{"formula": "anatase-type ZrO₂", "xc": "MACE-MPA-0 (machine-learned potential)", "bulk elastic modulus [GPa]": 153, "experimental value": "ZrO2 (ZrO2 type, 7-coordinated, P21/c): bulk modulus 210 GPa"}
{"formula": "Sr₂SnRuO₆", "sg": "No. 87", "xc": "PBE", "remark": "not the ground state", "magnetization M [μB per atom]": 0.2}
{"formula": "CuPt-ordered InGaP2", "sg": "R3m", "case": "(11-20) surface, 7.9 Å film", "xc": "HSE06@PBE", "calculated E_gap [eV]": 1.5, "experimental value": "bulk Ga0.5In0.5P (CuPt-ordered, R3m): band gap 1.85 eV (298 K, ordered alloy, smallest gap observed)"}
{"formula": "In₂AgSn", "sg": "No. 123", "xc": "PBE", "a [angstrom]": 3.331, "c lattice constant [angstrom]": 8.815, "mass per unit volume [g cm⁻³]": 7.745, "mean nearest-neighbour distance [angstrom]": 3.123, "shortest interatomic distance [angstrom]": 3.054}
{"formula": "CeLaRu4", "sg": "F-43m", "xc": "PBEsol", "a [angstrom]": 7.525}
{"formula": "quartz (SiO₂)", "sg": "No. 154", "case": "(0001) face, 9.1 Å film", "xc": "PBE", "ionization potential (IP) [eV]": 8.4, "experimental value": "SiO2 (amorphous): ionisation energy 9.4 eV"}
{"formula": "PtCuAl₃", "sg": "No. 156", "xc": "PBE", "enthalpy of formation [eV per atom]": -0.6}
{"formula": "MnB₂", "sg": "No. 191", "case": "Mo_Mn center, 1 in 8", "xc": "PBEsol", "N(E) within ~0.4 eV of EF [states/eV per atom]": 0.335, "spin polarization P close to the Fermi level [%]": -16.59, "total spin magnetic moment of the cell [Bohr magnetons]": 1.056, "largest local magnetic moment (spin contribution) [Bohr magnetons]": 2.313}
{"formula": "In₂GaAs₃", "sg": "No. 156", "case": "(112̄0) face, 8.4 Å film", "xc": "r²SCAN", "remark": "doubtful: it includes the strain energy of another functional's geometry", "surface energy [J/m²]": 0.6}
{"formula": "SrZn2Ag", "sg": "P4/mmm", "case": "(110) surface, 9.7 Å film", "xc": "r²SCAN", "N(E) within ~0.2 eV of EF [states/eV per atom]": 0.540}
{"formula": "ordered GaP₀.₂₅As₀.₇₅", "sg": "No. 160", "case": "(112̄0) face, 8.0 Å film", "xc": "PBE", "ionization potential (IP) [eV]": 5.0}
{"formula": "SnPS₃", "sg": "No. 148", "case": "freestanding sheet, 1 layer", "xc": "r2SCAN+rVV10", "harmonic mean of the directional hole effective masses [mₑ]": 0.475}
{"formula": "BeGeAsP", "sg": "I212121", "xc": "PBE+D3", "cell volume per atom [Å³ per atom]": 19}
{"formula": "Ca₃MgOF₆", "sg": "No. 31", "xc": "SevenNet-0 (machine-learned potential)", "cell volume per atom [Å³ per atom]": 14}
{"formula": "MgO", "sg": "No. 225", "case": "(001) face, 6.4 Å film", "xc": "SCAN", "calculated E_gap [eV]": 4.1, "experimental value": "bulk MgO (rock-salt, Fm-3m): band gap 7.8 eV (approximate)"}
{"formula": "Al₅InAs₆", "sg": "No. 8", "case": "(010) face, 6.1 Å film", "xc": "PBEsol", "electron affinity (EA) [eV]": 5.1}
{"formula": "InSbTe₃", "sg": "No. 160", "case": "freestanding sheet, 2 layers", "xc": "PBE+D3(BJ)", "cleavage energy Ecl [J/m²]": 0.5}
{"formula": "ScCl₃", "sg": "No. 148", "case": "freestanding sheet, 3 layers", "xc": "HSE06", "electron affinity (EA) [eV]": 3.7}
{"formula": "Ni2In3", "sg": "P-3m1", "xc": "PBE", "a [angstrom]": 4.434, "c lattice constant [angstrom]": 5.365, "experimental value": "a = 4.387, c = 5.295 Å (diffraction)"}
{"formula": "GaAl₂N₂As", "sg": "No. 119", "case": "(100) face, 10.1 Å film", "xc": "r²SCAN", "remark": "doubtful: it includes the strain energy of another functional's geometry", "surface energy [J/m²]": 0.8}
{"formula": "HfTa₂C₃", "sg": "No. 71", "xc": "PBEsol", "N(E) within ~0.2 eV of EF [states/eV per atom]": 0.275}
{"formula": "Ta₃SiC₄", "sg": "No. 215", "case": "V_Si× center, 32-atom cell, from the pure elements", "xc": "SevenNet-0 (machine-learned potential)", "formation energy [eV]": 4.5}
{"formula": "Hf₂ZrNb₂S₁₀", "case": "freestanding sheet", "xc": "LDA", "N(E) within ~0.4 eV of EF [states/eV per atom]": 0.312}
{"formula": "YAg₂", "sg": "No. 139", "case": "(100) face, 3.6 Å film", "xc": "PBE", "E_vac − EF [eV]": 3.4}
{"formula": "Pb₂SnSe₃", "sg": "No. 164", "case": "(112̄0) face, 8.5 Å film", "xc": "r2SCAN+rVV10", "electron affinity (EA) [eV]": 3.5}
{"formula": "Ti₅NbRu₆", "sg": "No. 139", "xc": "vdW-DF-C09", "N(E) within ~0.4 eV of EF [states/eV per atom]": 0.532}
{"formula": "Sr4Zr2SnPbO12", "sg": "P4/m", "xc": "SCAN", "remark": "doubtful", "harmonic mean of the directional hole effective masses [mₑ]": 2.540}
{"formula": "ordered YSc₀.₅Ga₀.₅N₂", "sg": "No. 160", "xc": "PBEsol", "calculated largest energy gap near the Fermi level [eV]": 0.499, "calculated energy gap between occupied and unoccupied states [eV]": 0.499}
{"formula": "α-TiNI", "xc": "PBE+D3(BJ)", "a [angstrom]": 3.500, "b [angstrom]": 3.947, "c lattice constant [angstrom]": 8.872, "mass per unit volume [g cm⁻³]": 5.115, "mean nearest-neighbour distance [angstrom]": 2.272, "mean interlayer d-spacing [angstrom]": 8.872, "experimental value": "a = 3.515, b = 3.941, c = 8.955 Å (diffraction, on the paper's own axes)"}
{"formula": "LiAg₃", "sg": "No. 194", "case": "Zn_Li center, under +3% of biaxial strain in the (0001) plane, 25% Zn", "xc": "WC", "remark": "doubtful", "N(E) within ~0.4 eV of EF [states/eV per atom]": 0.260}
{"formula": "PbSnSeTe", "sg": "No. 160", "case": "Br_Te center, 1 in 7", "xc": "PET-OMAD-S (machine-learned potential)", "substitution energy E_sub [eV]": -0.6}
{"formula": "Ni3In2Bi2", "sg": "C2/m", "xc": "PET-OMat-S (machine-learned potential)", "lowest zone-center optical phonon frequency (negative if imaginary) [cm^-1]": 72.82}